{"formula": "monoclinic intermetallic Co3Cu7", "sg": "C2/m, No. 12", "xc": "r2SCAN", "density of states within about 0.2 eV of the Fermi level [states/eV per atom]": 0.551, "spin polarisation near the Fermi level [%]": -51.19, "largest spin moment on one atom [μB]": 1.853}
{"formula": "tetragonal intermetallic FeCu4Ni4", "sg": "I4/mmm, No. 139", "xc": "PET-OMat-S (machine-learned potential)", "shear modulus (Hill average) [GPa]": 70.09, "Young's modulus (Hill average) [GPa]": 185.2, "elastic constant C11 [GPa]": 291.1, "elastic constant C12 [GPa]": 84.03, "elastic constant C13 [GPa]": 145.1, "elastic constant C33 [GPa]": 224.6}
{"formula": "C16H4Cl4N4", "sg": "P-1", "case": "at 1.5 GPa", "xc": "HSE06+D3", "volume [Å³/atom]": 12, "measured": "C16H4Cl4N4 (P-1) at ambient pressure: volume 12.89 Å³/atom (296 K, diffraction)"}
{"formula": "tetragonal intermetallic CrPd4Au3", "sg": "I4/mmm, No. 139", "xc": "PBEsol", "energy of formation [eV/atom]": -0.1}